DFT-HSE06 run on Ir7Cu [Fm-3m], fixed Pt7Cu cell finished: calculated band gap = 0.00 eV
PET-MAD-S 1.6 (machine-learned potential) run on Sr2AuCuAs2 [P-6m2] (remark: without LO-TO splitting) finished: top optical phonon = 181 cm-1
DFT-HSE06 run on Mn2FePb [P4/mmm] finished: net moment = 2.92 μB/atom
rMS-RPBEl run on ordered Ga0.4Sc0.6N [R3m] finished: volume = 13.6 Å³/atom
DFT-PBEsol run on Gd3AlC [Pm-3m], -3.6% biaxial strain in the (001) plane (remark: without LO-TO splitting) finished: top optical phonon = 347 cm-1
DFT-PBEsol run on InAl2NP2 [I-4m2] finished: transverse speed of sound in a polycrystal = 3.385 km/s, elastic Debye temperature = 432.9 K
DFT-r2SCAN run on Ir5Si [Cmmm] finished: bulk modulus = 343 GPa
PET-OMat-S+D3(BJ) (machine-learned potential) run on Sn3Si2Ge [Imm2] finished: elastic Debye temperature = 287.2 K
DFT-r2SCAN run on Zn3STe2 [P3m1] finished: volume = 25.5 Å³/atom
PET-MAD-S 1.6 (machine-learned potential) run on AgCu2SbSe4 [I-42m] (remark: without LO-TO splitting) finished: top optical phonon = 208 cm-1
DFT-PBEsol run on Ta4NiIr7 [C2/m], +2% isotropic strain within the (001) plane (remark: without LO-TO splitting) finished: top optical phonon = 196 cm-1
PET-MAD-S 1.6 (machine-learned potential) run on Al2O3 (aluminum oxide) [R3m], -1.5% isotropic strain within the (0001) plane finished: mean lattice thermal conductivity at 300 K = 17.47 W/(m K), lattice thermal conductivity across the c axis at 300 K = 16.40 W/(m K), lattice thermal conductivity along the c axis at 300 K = 19.63 W/(m K), mean lattice thermal conductivity at 300 K with a single isotope of each element = 17.49 W/(m K); vs observed: Al2O3 (α, corundum, R-3c): thermal conductivity = 33 W/(m K) (single crystal, along c, undoped); unstrained Al2O3 (R-3c): thermal conductivity = 36.3 W/(m K) (in the basal plane, 295 K, beam-offset frequency-domain thermoreflectance); unstrained Al2O3 (corundum, R-3c): thermal conductivity = 40 W/(m K)
rev-vdW-DF2 run on KIO3 (potassium iodate) [Pmn2_1] finished: calculated smallest direct gap = 2.655 eV; vs observed: KIO3 (P1): optical gap = 4.02 eV (single crystal, 298 K, optical absorption edge)
DFT-r2SCAN run on ordered Sr0.5Ca0.5Cd2Se3 [C2] finished: mean distance from Ca to its 6 nearest neighbours = 2.949 Å, mean distance from Cd to its 6 nearest neighbours = 2.883 Å
DFT-r2SCAN run on AuAlS2 [R-3m], +1% biaxial strain in the (0001) plane finished: volume = 19.7 Å³/atom
BEEF-vdW run on chalcopyrite zinc silicon nitride, -1.2% isotropic strain within the (001) plane finished: calculated band gap = 3.27 eV